DFT results

SrCaYAgSe4 (#10) | r²SCAN | heat of formation: -1.85 eV/atom
NbSbP2O10 (P4mm), -0.8% biaxial strain in the (001) plane | PBEsol | V/N: 11.6 Å³ per atom
HgZn3SeTe3 (Amm2) | Stillinger-Weber (force field) | G_VRH: 23.75 GPa | Hill Young's modulus E_H: 63.33 GPa | ν_VRH: 0.334 | polycrystalline P-wave velocity: 3.869 km/s | transverse elastic wave velocity in the polycrystal: 1.934 km/s | Debye temperature from elastic wave velocities: 212.5 K
MgScPt (#107) | r²SCAN | in-plane ρλ product: 16.03 10⁻¹⁶ Ω m² | c-axis resistivity–mean free path product: 44.00 10⁻¹⁶ Ω m²
La2Pt4ZnAg3 (#21) | SevenNet-l3i5 (machine-learned potential) (remark: without LO-TO splitting) | maximum zone-center phonon frequency (no LO-TO splitting): 172 cm⁻¹
Zr2Se (#164) | LDA | V/N: 20.8 Å³ per atom [experiment: Zr2Se (Pnnm): volume = 19.91 Å³/atom (diffraction)]
Ti2VMo2 (R-3m) | optB88-vdW | heat of formation: -0.09 eV/atom
Al4NSb3 (#121), under uniaxial strain of +4.5% in the [110] direction, other dimensions fixed | MACE-MPA-0 (machine-learned potential) | lowest Γ-point phonon frequency excluding acoustic modes (imaginary reported as negative): 69.90 cm⁻¹
LiVF6 (#225) | HSE06+BSE | ground-state direct-exciton binding energy: 3.724 eV | lowest dipole-allowed exciton energy: 2.676 eV
Mg2Hg2S2SeTe (#8) | PBEsol+D3(BJ) | energy relative to the composition-weighted average of Hg4S2SeTe and Mg4S2SeTe in their Cm forms: 7.655 meV per atom
YIn2Te2S2 (#8) | PBEsol | DOS within ~0.2 eV of E_F: 0.317 states/eV per atom
Ag2InGaSeTe3 (#1), at 4 GPa | HSE06 | calculated VBM–CBM gap: 1.30 eV
HgCdZn2Te4 (#115) | PBEsol | harmonic average of the effective mass of holes over crystal directions: 0.097 mₑ | G_VRH: 18.13 GPa | Hill Young's modulus E_H: 48.03 GPa | C11: 74.24 GPa | C12: 24.60 GPa
Hf4CuC2S (#187) | BEEF-vdW | calculated VBM–CBM gap: 0.00 eV
BeCdO2 (#122), ε_[100] = +2%, uniaxial | GLLB-SC | calculated VBM–CBM gap: 3.02 eV
4H-elemental silver, ε_[11-20] = -1.2%, uniaxial | LDA | DOS within ~0.2 eV of E_F: 0.266 states/eV per atom | mean carrier speed at the Fermi energy: 13.69 10⁵ m/s | axial stress under uniaxial loading (tensile positive): -1.168 GPa